Calculated properties

PBE gives Cu2FeSnSe4 (Fmm2) (-1.6% biaxial strain in the (100) plane) a cell volume per atom of 23.1 Å³/atom. r2SCAN+rVV10 predicts that CdZnS2 (P3m1) has a cell volume per atom of 22.1 Å³/atom. LDA predicts that Cd3Hg3S5Se (Cm, No. 8) has a cell volume per atom of 25.1 Å³/atom. CHGNet 0.3.0+D3(BJ) (machine-learned potential) predicts that 19H-silicon carbide (+2.4% (0001) biaxial strain) has a cell volume per atom of 10.6 Å³/atom. Experimentally, unstrained SiC (P3m1) has a volume of 10.34 Å³/atom (diffraction). PET-OMat-S (machine-learned potential) gives TiNbC2 (P63mc, No. 186) a cell volume per atom of 12.9 Å³/atom. SevenNet-l3i5 (machine-learned potential) gives H4MnO2Cl2 (C2/m) (remark: not the ground state) a cell volume per atom of 14.1 Å³/atom. As measured, it has a volume of 13.22 Å³/atom (diffraction). PBEsol gives Li2CrO4 (Cmcm) a cell volume per atom of 10.6 Å³/atom. As measured, Li2CrO4 (R-3) has a volume of 12.68 Å³/atom (diffraction). PBE predicts that ZrTi2PtSi4 (Pm, No. 6) (+3% [010] uniaxial strain) has a cell volume per atom of 15.7 Å³/atom. MACE-MPA-0 (machine-learned potential) gives NaMgBO3 (C2/c) a cell volume per atom of 10.4 Å³/atom. Experiment gives it a volume of 10.02 Å³/atom (295 K, diffraction). r²SCAN gives HoOs2Sn2 (I4/mmm, No. 139) (under an applied pressure of 1 GPa) a cell volume per atom of 21.4 Å³/atom. MACE-MPA-0 (machine-learned potential) predicts that Sn2ScTaO6 (P4/mmm, No. 123) has a cell volume per atom of 13.8 Å³/atom. SevenNet-0 (machine-learned potential) gives barium (Im-3m, No. 229) a cell volume per atom of 59.5 Å³/atom. As measured, Ba (Im-3m) has a volume of 63.44 Å³/atom (300 K, diffraction).